Formula  Space group  Case  Method  Remark  Atomic volume [A^3/atom]  measured
Cd2SrO3  P-3m1  -  mBEEF  -  15  -
Zn4SSe2Te  Pmm2  -  MACE-MPA-0+D3(BJ) (machine-learned potential)  -  23  -
AlGe  Cm  -  DFT-HSE06  -  21  -
Hf2SnS2Se4  P3m1  ε_[11-20] = +2%, uniaxial  rVV10  -  25  -
NbTiSi2  Amm2  -  optB88-vdW  -  15  -
CsRb4I5  Immm  -  r²SCAN+D3(BJ)-ATM  -  51  -
ScNbGa  P4/nmm  -  DFT-r2SCAN  -  19  -
GaBrI2  P-1  at a pressure of 4 GPa  rVV10  -  31  -
LaAgZn2  Fm-3m  -  PET-OMat-S (machine-learned potential)  -  21  -
TiNbVW  F-43m  at a pressure of 4.5 GPa  DFT-PBEsol  -  15  -
PbSn4S5  C2/m  -  DFT-PBEsol  -  24  -
HfRu2Sb  P4/mmm  -  DFT-PBEsol  -  16  -
tungsten digermanide (WGe2)  I4/mmm  ε_[110] = -1%, uniaxial  optB88-vdW  -  16  -
Y3ZnCd2In6  C2/m  -  DFT-HSE06  -  24  -
BSi2As  I-42d  -0.5% equibiaxial strain in (100)  DFT-PBEsol  -  16  -
Sc3InO  Pmmm  -  DFT-PBEsol  -  18  -
FeRhCoSi  F-43m  ε_[001] = +1%, uniaxial  r²SCAN+rVV10  -  12  -
FrCoF6  R-3  -  DFT-PBEsol  doubtful: two programs disagree under PBEsol  17  -
rock-salt scandium phosphide  -  -  r²SCAN+D3(BJ)-ATM  -  19  volume 18.74 Å³/atom (diffraction)
Cd2Zr3O8  C2/m  -  SevenNet-0 (machine-learned potential)  -  15  -
LaYBi2  R-3m  -1% biaxial strain in the (10-10) plane  r²SCAN+SOC  -  34  -
Sc2Ga3N5  Imm2  -  DFT-PBEsol  -  12  -
HfZr2Ti3Nb3Ga3  Cmm2  -  DFT-HSE06  -  18  -
bismuth selenobromide (BiSeBr)  P63mc  -  HSE06+D3  -  32  -